chalcopyrite lithium indium telluride by r2SCAN+rVV10 => mean surface energy of the equilibrium shape 0.45 J/m², share of the equilibrium shape on its main form of face 45 %, flatness of the equilibrium shape 1, elongation of the equilibrium shape 1.12, sphericity of the equilibrium shape 0.93, formation energy of a 5 nm particle -0.629 eV per atom
Hf7Ge8 (P21, #4) by GGA-PBEsol => energy of formation -0.60 eV/atom
KY2PS2 (P-3m1) by r2SCANh => calculated least direct gap 2.57 eV, calculated band gap with spin-orbit coupling 1.62 eV, density 3.47 g/cm³
β-InSe (P63/mmc) by HSE06 with spin-orbit coupling => calculated band gap 1.24 eV; vs lab value: band gap = 1.34 eV (single crystal, 17 K, optical absorption edge)
CsAsS3 (Cmce, #64) by HSE => calculated band gap 2.30 eV
Os2Ru3FeMg2Si8 (P-1, #2) by r2SCAN+rVV10 => energy of formation -0.48 eV/atom
Re4Te3S5 (R3m, #160) by HSE => calculated least direct gap 0.98 eV
SrB2C2 (P4/mbm, #127) by r²SCAN => bulk modulus 134 GPa
IrGa23In8O48 (P1, #1) by HSE => calculated band gap with spin-orbit coupling 1.51 eV, density 6.32 g/cm³, energy above competing phases 16 meV/atom
Pb3TiO5 (Pmc21) by G0W0 with spin-orbit coupling => calculated band gap 3.30 eV
Al21NiLaNa2O35 (P-1, #2) by r²SCAN => bulk modulus 174 GPa
HgSb2O6 (P-31m) by HSEsol => volume 12.9 Å³/atom